Simulation summary

PBEsol predicts that Ir2 Mo1 Ni4 W1 (Amm2, #38) has a mean atomic volume of 12.6 Å³ per atom.
r2SCAN gives HfZrSi2O8 (Cm) (on the lattice of HfZrTi2O8) a directionally averaged hole effective mass (harmonic mean) of 2.878 m_0.
PET-OMat-S (machine-learned potential) predicts that Al5 As4 B2 Bi3 (R3m, #160) has a B$_{0}$ of 58 GPa.
PET-MAD-S 1.6 (machine-learned potential) predicts that CaMgHg2Zn3S7 (Cm) has a mean atomic volume of 23.2 Å³ per atom.
SCAN gives F1 H5 Sn1 Tl2 (I4mm, #107) an average electron effective mass of 0.44 m_0.
CHGNet 0.3.0 (machine-learned potential) gives Mn1 O6 Pb2 W1 (C2/m, #12) a mean atomic volume of 13.8 Å³ per atom.
PBEsol predicts that Co2 Ga2 Hf1 Ir2 Ti1 (P$\bar{4}$m2, #115) has a mean density of states in a window of roughly ±0.2 eV centred on E$_{F}$ of 0.380 states/eV per atom, a spin polarisation near the Fermi level of 62.27 %, a highest spin magnetic moment among all atomic sites of 0.910 Bohr magnetons, a magnetocrystalline anisotropy K per atom (K > 0 for an easy axis) of -0.036 meV per atom, a uniaxial magnetocrystalline anisotropy constant K$_{u}$ (positive for easy axis) of -0.415 MJ/m³ and an orbital moment of the most magnetic element of 0.011 Bohr magnetons.
PET-OMat-S (machine-learned potential) predicts that TaRh2 (Cmcm) has a mean atomic volume of 15.3 Å³ per atom.
AM05 gives Ir5 Pt1 (Cmmm, #65) a theoretical bandgap of 0.00 eV.
LDA predicts that Au2SnSb2 (R-3m) (+3% biaxial strain in the (0001) plane) has a mean density of states in a window of roughly ±0.2 eV centred on E$_{F}$ of 0.502 states/eV per atom, a strain energy per atom of 8.152 meV per atom and a direction-averaged in-plane stress σ$_{ip}$ (positive for tension) of 1.983 GPa.
HSE06 gives Ba2TlVO6 (R-3) (remark: doubtful; without LO-TO splitting) a maximum zone-center phonon frequency (no LO-TO splitting) of 774 1/cm.
rVV10 gives C5H5NO (P41212) (at 4 GPa) a theoretical bandgap of 2.96 eV.
revTPSS predicts that Mg1 Ni4 Ti1 (F$\bar{4}$3m, #216) (in the MgZrNi$_{4}$ lattice) has a mean density of states in a window of roughly ±0.2 eV centred on E$_{F}$ of 0.773 states/eV per atom.
HSE06 predicts that Sr2SnO4 (P42/ncm) has an energy at which optical absorption first reaches 10 per micrometre of 5.666 eV, a reflectance (589 nm) of 8.677 %, a refractive index at 589 nm of 1.835, an optical constant k at λ = 589 nm of 0.000, a refractive index at 193 nm of 2.177 and an optical constant k at λ = 193 nm of 0.231.
EAM (force field) gives MoCo4Pt (F-43m) (+3% biaxial strain in the (001) plane) a mean atomic volume of 12.9 Å³ per atom.
vdW-DF3-opt1 predicts that Cs2AgAuTe2 (P-6m2) has a single-crystal elastic constant C44 of 13.15 GPa, a VRH Poisson's ratio of 0.288, a polycrystalline longitudinal sound velocity of 2.791 km/s, a polycrystalline transverse sound velocity of 1.523 km/s and a Debye temperature Θ$_{D}$ from the average sound velocity of 153.2 K.
PBEsol gives B2 Ga3 Sb5 (I$\bar{4}$m2, #119) an E$_{form}$ of 0.20 eV atom⁻¹.
rSCAN gives Mg1 P1 Rb1 (P4/nmm, #129) a directionally averaged hole effective mass (harmonic mean) of 0.762 m_0.
EAM (force field) gives Au7Al (I4/mmm) a lowest zone-centre optic mode frequency (negative when imaginary) of 53.03 1/cm.
r2SCAN predicts that Ag1 Ga1 Ti1 (P6$_{3}$/mmc, #194) has a B$_{0}$ of 123 GPa.
TASK predicts that I1 N1 Sr2 (R$\bar{3}$m, #166) has a theoretical minimum direct band gap of 3.079 eV.
r2SCAN-L predicts that TiAl2Pt (P4/mmm) has a theoretical bandgap of 0.00 eV.
HSE06 predicts that Cl2 F1 Sn1 (I4/mmm, #139) has a theoretical minimum direct band gap of 3.223 eV.
DD-r2SCANH predicts that Ag2 C2 O6 Sr1 (P$\bar{3}$, #147) has a theoretical bandgap of 5.55 eV.
EAM (force field) gives Al2 Fe5 (R$\bar{3}$m, #166) a B$_{0}$ of 142 GPa.
r2SCAN predicts that Ti2HfC (P63/mmc) has a mean atomic volume of 15.3 Å³ per atom.
SevenNet-0 (machine-learned potential) gives CSi5 (R32) (+0.5% biaxial strain in the (0001) plane) a mean atomic volume of 16.5 Å³ per atom.
rVV10 gives C8 O4 Te2 (Pnnm, #58) a lowest zone-centre optic mode frequency (negative when imaginary) of 21.25 1/cm.
PBEsol predicts that Ca2IrPdZn (Imm2) has an E$_{form}$ of -0.51 eV atom⁻¹.
MS0 gives Co2 Ta1 (Fd$\bar{3}$m, #227) (remark: doubtful) a mean atomic volume of 12.6 Å³ per atom. Experimentally, it has a volume of 12.59 Å³/atom (diffraction).
HSE06 gives Al2 S5 Se1 Zn3 (R3, #146) ((0001) plane strained biaxially by +1%) a relative change in the (0001) interplanar spacing of -0.522 %.
r2SCAN+D3(BJ) predicts that S2 W1 (R$\bar{3}$m, #166) has a mean atomic volume of 18.0 Å³ per atom. As measured, S2 W1 (R3m) has a volume of 17.74 Å³/atom (diffraction).